Calculated properties

ordered AlP0.75As0.25 in No. 38; GFN1-xTB (tight binding); bulk modulus B: 70 GPa
In3Ga3P2As2Sb2 in No. 31, superlattice period 2 + 2; r²SCAN; formation energy per atom: -0.31 eV atom⁻¹
tungsten disulfide in No. 194; rev-vdW-DF2; harmonic average of the effective mass of holes over crystal directions: 0.667 m_e [expt.: WS2 (single layer, P63/mmc): hole mass 0.39 m_e (monolayer, film, 300 K, parabolic fit of ARPES bands)]
WSSe, two-dimensional structure, bilayer, parallel stacking, Se over S; r2SCAN+rVV10; calculated band gap E_g: 1.25 eV
ordered In0.5Ga0.5S, two-dimensional structure; r2SCAN+D3(BJ); a-axis lattice constant: 3.711 angstrom; average nearest-neighbour interatomic distance: 2.429 angstrom; vertical height h between the lowest and highest atoms: 4.900 angstrom
AlInGa2SbAs3 in No. 156, superlattice period 3 + 3; GGA-PBE; mean atomic volume: 26.8 Å³ per atom
TaNbSeSTe2 in No. 156, superlattice period 1 + 1; rVV10 (remark: doubtful: the average over energy may be far from the value at the Fermi level itself, and can even change the other way); N(E) within ~0.4 eV of E_F: 0.732 states/eV per atom
lead zirconate in No. 99; GGA-PBE; electron band mass: 0.33 m_e
Sn2Ge2SeSTe2 in Pm, 1 + 1 superlattice; r²SCAN; harmonic average of the effective mass of holes over crystal directions: 0.217 m_e
Ni3Sn2BiSb (nickel tin bismuth antimonide) in No. 6, superlattice period 2 + 2; r²SCAN (remark: doubtful: it includes the strain energy of another functional's geometry); formation energy per atom: -0.11 eV atom⁻¹
Cr2Se2Te, two-dimensional structure, two monolayers stacked with a 180° twist, tellurium above selenium; DFT-LDA; max. atomic spin moment m_s: 3.137 μ_B; bilayer binding energy: 0.193 J/m^2
chromium diselenide, two-dimensional structure, bilayer, parallel stacking, Se over Cr; r2SCAN+rVV10; magnetic moment per atom: 0.78 Bohr magnetons per atom
La2ScAlO6 (lanthanum scandium aluminum oxide) in No. 123, superlattice period 2 + 2; SevenNet-0 (machine-learned potential); formation energy per atom: -3.34 eV atom⁻¹
silver gallium oxide in No. 156; DFT-LDA; formation energy per atom: -1.19 eV atom⁻¹
BaSrPt2As2 (barium strontium platinum arsenide) in No. 187, superlattice period 2 + 2; DFT-LDA; formation energy per atom: -1.01 eV atom⁻¹
gallium(II) sulfide, two-dimensional structure, bilayer, parallel stacking, S over Ga; HSE06@PBE; calculated minimum direct energy gap: 3.197 eV
PdPtGeSi in No. 6, superlattice period 1 + 1; PET-MAD-S 1.6 (machine-learned potential); mean atomic volume: 15.7 Å³ per atom
Mn2CuCoGe2 (manganese copper cobalt germanide) in No. 187; GGA-PBEsol; N(E) within ~0.4 eV of E_F: 0.736 states/eV per atom; spin polarization around the Fermi energy: -14.20 %; max. atomic spin moment m_s: 2.697 μ_B
Ag2CuAuPd2Sn2 in No. 6, superlattice period 2 + 2; MACE-MPA-0 (machine-learned potential); mean atomic volume: 17.5 Å³ per atom
HfVAl2Sb2 (hafnium vanadium aluminum antimonide) in No. 22; r²SCAN (remark: doubtful: it includes the strain energy of another functional's geometry); formation energy per atom: -0.13 eV atom⁻¹
TiGeO4 in No. 51, superlattice period 2 + 2; GGA-PBEsol; total (electronic + ionic) dielectric constant: 20.2
ordered W0.5Mo0.5N in No. 194; MACE-MPA-0 (machine-learned potential); mean atomic volume: 9.9 Å³ per atom
InAl2N3 (indium aluminum nitride) in No. 44; PET-MAD-S 1.6 (machine-learned potential); mean atomic volume: 11.9 Å³ per atom
molybdenum ditelluride, two-dimensional structure, bilayer, parallel stacking, Te over Te; rev-vdW-DF2; calculated band gap E_g: 1.04 eV
VWSi2C4 in No. 156, superlattice period 1 + 1; revPBE; N(E) within ~0.4 eV of E_F: 0.466 states/eV per atom
HCdOBr in No. 186; SevenNet-l3i5 (machine-learned potential); formation energy per atom: -1.01 eV atom⁻¹
MgZnCd2O4 (magnesium zinc cadmium oxide) in No. 51, superlattice period 2 + 2; GGA-PBEsol; crystal density: 6.774 g/cm³; average nearest-neighbour interatomic distance: 2.256 angstrom; a-axis lattice constant: 4.530 angstrom; b-axis length: 4.524 angstrom; c-axis length: 9.056 angstrom; average bond length from Zn to its 6 closest atoms: 2.267 angstrom
Zn4S2TeSe in No. 115, superlattice period 2 + 2; GGA-PBEsol; crystal density: 5.031 g/cm³; average nearest-neighbour interatomic distance: 2.391 angstrom; a-axis lattice constant: 3.970 angstrom; c-axis length: 22.29 angstrom; average bond length from Se to its 4 closest atoms: 2.434 angstrom; average bond length from Te to its 4 closest atoms: 2.569 angstrom
Y3SiGeF in No. 25, superlattice period 1 + 1; GGA-PBEsol; average bond length from Ge to its 8 closest atoms: 3.023 angstrom
Ag2GaAlO4 in P-3m1; MACE-MPA-0 (machine-learned potential); bulk modulus B: 148 GPa
Y-Mn-Ni-Co compound Y2MnNiCo2 in No. 51, superlattice period 1 + 1; RPBE; N(E) within ~0.4 eV of E_F: 1.052 states/eV per atom; spin polarization around the Fermi energy: -14.86 %; max. atomic spin moment m_s: 2.325 μ_B
anatase-type SnO2 in I41/amd; GGA-PBEsol; highest Γ-point phonon frequency of the simulation cell: 722.4 cm⁻¹